formula  space group  system  method  remark  result  measured
Li4PdCdIn2  R3m  neutral V_Cd, 32-atom cell  LAK  -  electronic DOS in a window of about ±0.4 eV centered on the Fermi energy 0.318 states/eV per atom  -
manganese diboride  P6/mmm  -  PBEsol  -  electronic DOS in a window of about ±0.4 eV centered on the Fermi energy 0.268 states/eV per atom; largest atomic spin magnetic moment 2.182 μ_B  ordered moment = 2.6 μB (powder, for Mn, neutron diffraction)
TiCoSi  P-62m  -  PBEsol  -  electronic DOS in a window of about ±0.4 eV centered on the Fermi energy 0.732 states/eV per atom  -
ZrTiPt2Te8  P2/m  Bi_Te (site 2 of 4), 12.5% Bi  LDA  -  electronic DOS in a window of about ±0.4 eV centered on the Fermi energy 0.497 states/eV per atom  -
TiSeTe  P-6m2  -  rev-vdW-DF2  -  electronic DOS in a window of about ±0.4 eV centered on the Fermi energy 0.700 states/eV per atom  -
hP12-WB2  P63/mmc  Ta substituting for W, 8.33% Ta  PBE  doubtful: the average over energy may be far from the value at the Fermi level itself, and can even change the other way  electronic DOS in a window of about ±0.4 eV centered on the Fermi energy 0.288 states/eV per atom  -
C1b MnPtSb  -  -  r2SCAN  -  electronic DOS in a window of about ±0.4 eV centered on the Fermi energy 0.314 states/eV per atom; degree of spin polarisation around EF 42.66 %; largest atomic spin magnetic moment 4.128 μ_B  ordered moment = 4.02 μB (for Mn, XMCD sum rules)
ZrW2  Fd-3m  neutral W vacancy, 24-atom cell  r2SCAN  -  electronic DOS in a window of about ±0.4 eV centered on the Fermi energy 0.696 states/eV per atom  -
TaWS3Te  P3m1  neutral W_i, 24-atom cell  r²SCAN+rVV10  -  electronic DOS in a window of about ±0.4 eV centered on the Fermi energy 0.350 states/eV per atom  -
rutile manganese dioxide  -  neutral F_i, 24-atom cell  LDA  -  electronic DOS in a window of about ±0.4 eV centered on the Fermi energy 0.326 states/eV per atom; total spin magnetic moment of the cell 0.009 μ_B; largest atomic spin magnetic moment 2.686 μ_B  -
A15 Mo3Ga  Pm-3n  Li substituting for Ga, 1 in 8  r2SCAN  doubtful: the average over energy may be far from the value at the Fermi level itself, and can even change the other way  electronic DOS in a window of about ±0.4 eV centered on the Fermi energy 0.407 states/eV per atom  -
δ-Pd2Al3  P-3m1  neutral V_Al (11-fold site), 30-atom cell  r2SCAN  -  electronic DOS in a window of about ±0.4 eV centered on the Fermi energy 0.277 states/eV per atom  -
Al3B5As8  Cm  Si_B (site 1 of 5), 20% Si  r²SCAN+rVV10  -  electronic DOS in a window of about ±0.4 eV centered on the Fermi energy 0.142 states/eV per atom  -
Nb2Mo4IrPt  Pm  neutral V_Nb (site 1 of 2), 32-atom cell  r2SCAN  -  electronic DOS in a window of about ±0.4 eV centered on the Fermi energy 0.918 states/eV per atom  -
ZrSb  P2_13  (001) facet, 8.4 Å film  PBEsol  -  electronic DOS in a window of about ±0.4 eV centered on the Fermi energy 0.645 states/eV per atom  -
ZrGeSb  P4/nmm  neutral Zr vacancy, 24-atom cell  PW91  -  electronic DOS in a window of about ±0.4 eV centered on the Fermi energy 0.455 states/eV per atom  -